Simulation summary

At the r2SCAN+D3(BJ) level, SrAs₄O₆Br₂ (I4/mmm) shows a volume of 15 Å^3/atom. At the PBEsol+D3(BJ) level, Cu₂ZnGeS₂Te₂ (C2) ((001)-plane biaxial strain: +2.4%) shows a volume of 22 Å^3/atom. According to vdW-DF-cx, ZrIr₂Au (P4/mmm) has a volume of 16 Å^3/atom. According to HSE06+D3, SnTeS₄ (P1̄) (P1̄ ordering, 50% unlike pairs) has a volume of 25 Å^3/atom. At the hybrid DFT (HSE06) level, FeCu₂Ga₃ (P4/mmm) shows a volume of 13 Å^3/atom. At the Stillinger-Weber (force field) level, ordered Cd₀.₇₅Hg₀.₂₅Te (Pmm2) shows a volume of 34 Å^3/atom. According to PET-OMAD-S (machine-learned potential), Ta₂V₂C₃ (R3m) has a volume of 11 Å^3/atom. According to DFT (PBEsol), Ag₂SiTe₃ (Imm2) (-1.5% [100] uniaxial strain) has a volume of 29 Å^3/atom. According to DFT (PBEsol), Ti₄Nb₄W₄CoCu₃ (P4̄3m) has a volume of 15 Å^3/atom. According to rev-vdW-DF2, Ga4BN4As (R3m) (at 1 GPa) has a volume of 13 Å^3/atom. At the rVV10 level, C14H24Si2 (C2/m) shows a volume of 10 Å^3/atom. Measurements on it find a volume of 10.27 Å³/atom (173 K, diffraction). According to DFT (r2SCAN), Pb₂Sn₂MgTe₅ (R3m) has a volume of 32 Å^3/atom.